Simulation summary

DFT (r2SCAN) predicts that orthorhombic strontium copper bismuth antimonide Sr4Cu4BiSb3 in Imm2, orthorhombic has a D_calc of 6.158 g/cm³, an average distance from each atom to its closest neighbor of 2.874 angstrom, a lattice parameter along the a axis of 4.538 angstrom, a unit cell dimension b of 17.82 angstrom, a length of lattice vector c of 7.864 angstrom and a Bi–neighbour distance averaged over the 3 closest atoms of 2.664 angstrom. DFT-PBEsol gives a neutral Se-on-Nb antisite in NbNi2Te2Se in P-1 (36-atom cell, from the pure elements) (remark: doubtful: it includes the strain energy of another functional's geometry) a formation enthalpy of 3.00 eV. HSE12s gives Pb substituting for Ag (next to 4 Ag, 5 Co and 3 Cu) in Co2Ag2Cu3 in Cm (1 in 10) (remark: doubtful: the run may have ended in a false, metastable or unconverged electronic or spin state) a spin polarisation near the Fermi level of -10.93 %, a total magnetic moment per cell of 19.89 μB and a largest local magnetic moment (spin contribution) of 2.080 μB. r2SCAN+D3(BJ) predicts that rhombohedral RbZn2BO3Cl2 in R32, rhombohedral has an E_form of -2.05 eV per atom. hybrid DFT (HSE06) predicts that Pd substituting for Rh (Pd_Rh) in tetragonal NbRh intermetallic in P4/mmm, tetragonal (with 6.25% palladium) has a DOS within ~0.4 eV of EF of 0.657 states/eV per atom. mBEEF gives neutral Ba on the Ti site (Ba_Ti) in cubic barium zirconium titanium oxide Ba2ZrTiO6 in Fm-3m, cubic (40 atoms per supercell) a calculated widest gap in the density of states around EF of 2.808 eV and a calculated highest occupied to lowest unoccupied eigenvalue gap of 2.808 eV. In experiments on undoped Ba2ZrTiO6 (alloy, Pm-3m), the band gap is 3.3 eV (diffuse reflectance). DFT-PBEsol predicts that a (110)-oriented surface of cubic Co2GaAl intermetallic in Fm-3m, cubic (thickness t = 8.0 Å) has an average distance from each atom to its closest neighbor of 2.413 angstrom, a slab thickness between the outermost nuclei of 6.323 angstrom and a closest atom–atom distance of 2.374 angstrom. DFT (r2SCAN) gives Cr3Mn3O8 in C2/m (remark: not the ground state) a calculated widest gap in the density of states around EF of 0.364 eV and a calculated highest occupied to lowest unoccupied eigenvalue gap of 0.364 eV. DFT-PBEsol gives a neutral Cl vacancy (5-fold site) in CsAgCl3 in I4/mmm (40-atom cell, from the pure elements) (remark: doubtful) a formation enthalpy of 0.68 eV. HISS gives a neutral Pd vacancy defect (v_Pd) (12-fold site) in tetragonal palladium tin selenide Pd5SnSe in P4/mmm, tetragonal (28 atoms per supercell) a DOS within ~0.4 eV of EF of 0.439 states/eV per atom. DFT (r2SCAN) gives a neutral Cd vacancy defect (v_Cd) (site 4 of 5) in monoclinic cadmium zinc telluride Cd5ZnTe6 in Pm, monoclinic (24-atom supercell, referenced to the pure elements) a formation enthalpy of 2.88 eV. r2SCAN+SOC predicts that Pb substituting for In (Pb_In) (site 4 of 4) in tetragonal In7As5Sb2 in I-4m2, tetragonal (on 1 of 14 sublattice sites) (remark: doubtful: it includes the strain energy of another functional's geometry) has a substitution energy of 1.36 eV.